DFT results

CaYSn2 (P4/mmm, no. 123) was studied in hybrid DFT (HSE06), where its formation energy from the elements equals -0.64 eV/atom.

BaIn2SnO6 (R3, no. 146) was studied in DFT (r2SCAN), where its static k value equals 13.0.

Pd7Ga (Fm-3m, no. 225) was studied in MACE-MPA-0 (machine-learned potential), where its polycrystalline P-wave velocity equals 4.348 km s⁻¹, its speed of sound (shear waves, polycrystal) equals 2.042 km s⁻¹ and its θD from the mean sound velocity equals 275.0 K.

Within DFT-PBEsol, NaPSe2 (R-3m, no. 166) is found to have a polycrystalline shear modulus in the Voigt-Reuss-Hill approximation of 30.74 GPa, a Hill Young's modulus EH of 76.10 GPa, an elastic tensor component C11 of 106.9 GPa, an elastic tensor component C12 of 23.36 GPa and an elastic tensor component C13 of 26.20 GPa.

Within DFT (r2SCAN), Zr3N2 (R-3m) (+2.4% uniaxial strain along [1-100]) is found to have a minimum optical phonon frequency ω_min at the Γ point (imaginary modes negative) of 98.28 1/cm.

CaCu2SiS4 (I-42m, no. 121) (uniaxially strained by -0.8% along [100]) was studied in DFT-PBEsol, where its volume per atom equals 19.1 Å³ per atom.

Within DFT (LDA), InScAl3N5 (R3m, no. 160) (uniaxially strained by -1.2% along [0001]) is found to have an E_strain of 1.761 meV per atom and a uniaxial normal stress (compression negative) of -3.934 GPa.

Within DFT (r2SCAN), In2Ga3P3Te3 (Pmm2, no. 25) is found to have a formation energy from the elements of -0.41 eV/atom.

Ba3MgAg2 (P4/mmm, no. 123) was studied in PET-MAD-S 1.6 (machine-learned potential), where its formation energy from the elements equals -0.20 eV/atom.

Within DFT (r2SCAN), Cs3AuI2 (I4/mmm, no. 139) is found to have a minimum optical phonon frequency ω_min at the Γ point (imaginary modes negative) of 15.30 1/cm, a mean electronic dielectric constant ε∞ of 2.874, a static refractive index n(0) averaged over directions of 1.695 and an optical birefringence (extraordinary minus ordinary) of -0.003.

Within HSE12s, NaNiO2 (P21/c) (+1.5% shear strain between [100] and [010]) is found to have a net spin moment of 0.25 μ_B/atom.

Within HSEsol, V3Mo3Sn2 (R32, no. 155) (lattice parameters set to V3Mo3Ge2 values) is found to have a calculated bandgap of 0.00 eV.

Zr2Ta3Nb3O12 (P1, no. 1) was studied in SevenNet-0 (machine-learned potential), where its formation energy from the elements equals -2.63 eV/atom.

Within CHGNet 0.3.0 (machine-learned potential), 2H-silver aluminum oxide (+1.5% equibiaxial strain in (11-20)) is found to have an E_strain of 4.062 meV per atom and an average in-plane stress (tensile positive) of 3.655 GPa.

Mo2W3C5 (Amm2) was studied in AM05, where its density of electronic states g(E) within roughly 0.2 eV on either side of the Fermi level equals 0.184 states/eV per atom.

FeIr3 (I4/mmm) was studied in DFT (r2SCAN), where its density equals 19.05 g/cc, its average nearest-neighbor distance equals 2.689 Å, its cell parameter a equals 3.812 Å, its cell parameter along the c axis equals 7.589 Å and its average Ir-site bond length (12 nearest neighbors) equals 2.691 Å. Experiment gives FeIr3 (chengdeite, Pm-3m) a density of 19.3 g/cm³ (X-ray density).

sodium disulfide (R3m, no. 160) was studied in DFT-PBEsol, where its minimum optical phonon frequency ω_min at the Γ point (imaginary modes negative) equals 126.4 1/cm.

Within DFT-PBEsol, WAl3 (P4/mmm) (remark: without LO-TO splitting) is found to have an ω_max(Γ) of 337 1/cm.

arsenic(III) selenide (P-3m1, no. 164) (+2.4% biaxial strain in (0001), no Poisson relaxation) was studied in HSE06+D3, where its calculated minimum direct energy gap equals 1.027 eV, its E_strain equals 10.87 meV per atom and its average in-plane stress (tensile positive) equals 3.056 GPa. Measurements on unstrained As2Se3 (phase not stated) find a smallest direct gap of 2.2 eV (single crystal, optical absorption and photoconduction).

quaternary Heusler CrFeCoGe was studied in MGGAC (remark: doubtful), where its net spin moment equals 0.70 μ_B/atom. Experimentally, CrFeCoGe (F-43m) has a saturation moment per atom of 0.75 μB (polycrystal, 5 K, M(H) in a PPMS).

Within MACE-MPA-0 (machine-learned potential), MoNiAl2 (Fm-3m, no. 225) (+2% equibiaxial strain in (001)) (remark: without LO-TO splitting) is found to have an ω_max(Γ) of 323 1/cm.

Within DFT (r2SCAN), LaSc2Ga3 (P4/mmm, no. 123) (+0.8% equibiaxial strain in (001)) (remark: without LO-TO splitting) is found to have an ω_max(Γ) of 229 1/cm.

CaNiAuSi2 (I-4m2, no. 119) was studied in DFT-PBEsol, where its elastic tensor component C33 equals 200.3 GPa, its elastic tensor component C44 equals 56.73 GPa, its νH equals 0.314, its polycrystalline P-wave velocity equals 5.019 km s⁻¹, its speed of sound (shear waves, polycrystal) equals 2.615 km s⁻¹ and its θD from the mean sound velocity equals 341.0 K.

Co4P4SeS3 (R3, no. 146) was studied in DFT (r2SCAN), where its harmonic average of the effective mass of holes over crystal directions equals 0.469 mₑ, its highest zone-center phonon frequency of the computed cell equals 470.1 1/cm and its mixing enthalpy with respect to P213 CoPS and P213 CoPSe equals 11.39 meV per atom.

white tin (tin) (uniaxially strained by -0.5% along [001]) was studied in DFT (LDA), where its volume per atom equals 26.0 Å³ per atom. Measurements on unstrained Sn (I41/amd) find a volume of 27.05 Å³/atom (diffraction).

Within WC, RbKZn2As2 (P-3m1, no. 164) is found to have a volume per atom of 26.8 Å³ per atom.

Cd6Se3TeS2 (P31m, no. 157) was studied in hybrid DFT (HSE06), where its density equals 5.317 g/cc, its average nearest-neighbor distance equals 2.615 Å, its cell parameter a equals 7.505 Å, its cell parameter along the c axis equals 7.064 Å, its mean separation ⟨d⟩ between tellurium and its 4 closest neighbors equals 2.829 Å and its mean separation ⟨d⟩ between sulfur and its 4 closest neighbors equals 2.560 Å.

Within DFT (LDA), indium(I) tetrafluoroborate (I-42m, no. 121) is found to have a calculated bandgap of 4.46 eV.

Within evGW0@r²SCAN, ordered MgSe0.25Te0.75 (R3m, no. 160) is found to have a calculated bandgap of 3.63 eV.

Within SCAN+rVV10, ZrPdGe (P-6m2) is found to have a volume per atom of 16.9 Å³ per atom.

erbium oxyfluoride (P4/nmm, no. 129) was studied in DFT-PBEsol, where its cell parameter a equals 3.352 Å, its cell parameter along the c axis equals 6.000 Å, its density equals 9.967 g/cc and its average nearest-neighbor distance equals 2.266 Å. In experiments on ErOF (phase not stated), the density is 8.65 g/cm³.

CaMgSn2O6 (Imm2, no. 44) was studied in hybrid DFT (HSE06), where its calculated bandgap equals 3.55 eV.